First-principles data

* MgZn2S3 [No. 156]: DFT (PBEsol) softest optical mode frequency at q = 0 (negative if unstable) 37.90 cm^-1
* Be2Si2Bi3Sb [No. 5]: PET-OMAD-S (machine-learned potential) volume 26.0 A^3/atom
* Ca2La4Sn2ON [No. 139]: DFT (PBEsol) electronic density of states near the Fermi level (within about 0.2 eV) 0.649 states/eV per atom, G_VRH 43.13 GPa, VRH-averaged elastic modulus E 107.7 GPa, elastic constant C11 120.0 GPa, elastic constant C12 61.27 GPa, elastic constant C13 42.36 GPa
* Sn2F3I [No. 63]: r2SCAN+SOC ΔEf -1.97 eV/atom
* Mg2Zn3CdSe4Te2 [No. 8]: DFT (PBEsol) mh* (harmonic average over directions) 0.322 m₀, G_VRH 18.01 GPa, VRH-averaged elastic modulus E 48.18 GPa, Γ-point frequency of the computational cell's topmost phonon branch 315.8 cm^-1, mixing energy relative to MgZn2Se2Te and MgCd2Se2Te in the P3m1 structure 2.218 meV per atom, Poisson's ratio (Hill) 0.338
* TaNbCu3Al3 [No. 99]: HSE06 hybrid DFT ΔEf -0.04 eV/atom
* LuSb2O4Cl [P4/mmm], +1.6% biaxial strain in the (100) plane: r2SCAN+D3(BJ) volume 15.4 A^3/atom
* zinc-blende SnGe, pressure: 1 GPa: GFN1-xTB (tight binding) volume 27.9 A^3/atom
* MoZn3 [No. 25], keeping the MoPd3 lattice: mBEEF electronic density of states near the Fermi level (within about 0.2 eV) 0.357 states/eV per atom, mean carrier speed at the Fermi energy 4.326 10⁵ m/s
* Ba2AlTaO6 [Fm-3m], at 2 GPa: r2SCAN+D3(BJ)-ATM volume 12.5 A^3/atom
* CaBiSe3 [No. 12], keeping the BaBiSe3 lattice: HSE06 hybrid DFT (remark: without LO-TO splitting) highest Γ-point phonon frequency 235 cm^-1
* Sr2TeBr2 [No. 166], uniaxial strain ∥ [0001]: +2.25%: DD-RSH-CAM calculated lowest direct band-gap energy E_dir 5.115 eV
* RuRh2Pt [No. 123]: PBEsol+DMFT largest lasting magnetic moment of any d shell in the paramagnetic regime 0.138 μB, maximum instantaneous local moment of a d shell 1.626 μB, quasiparticle mass enhancement 1.166
* Cu2VS4 [No. 111], under biaxial strain of +0.8% in the (001) plane: r2SCAN+D3(BJ) softest optical mode frequency at q = 0 (negative if unstable) 82.40 cm^-1
* BiGaO3 [No. 54]: DFT (PBEsol) calculated lowest direct band-gap energy E_dir 1.914 eV
* Rb2SrOsO6 [Fm-3m]: vdW-DF3-opt2 volume 16.0 A^3/atom
* AgTl2GaF6 [No. 164]: DFT (PBEsol) electron band mass 0.67 m₀
* GdSnN [No. 129], pressure: 1 GPa: WC magnetic moment per atom 2.19 μB/atom
* SrZrSi2O7 [C2]: vdW-DF3-opt2 volume 13.0 A^3/atom; vs measured: SrZrSi2O7 (P21/c): volume 13.28 Å³/atom (295 K, diffraction)
* TePCl [No. 156]: HSE06+D3 calculated band gap Eg 1.70 eV
* Sr3CaO4 [No. 221], uniaxial strain ∥ [001]: -0.5%: r2SCAN meta-GGA (remark: without LO-TO splitting) highest Γ-point phonon frequency 352 cm^-1
* Rh4Bi4Se3S [No. 146]: PET-OMAD-S (machine-learned potential) (remark: without LO-TO splitting) highest Γ-point phonon frequency 286 cm^-1
* NaFe2IO6 [No. 146]: DFT (PBEsol) ΔEf -1.09 eV/atom
* SbSeBr [P63mc]: rev-vdW-DF2 (remark: without LO-TO splitting) highest Γ-point phonon frequency 213 cm^-1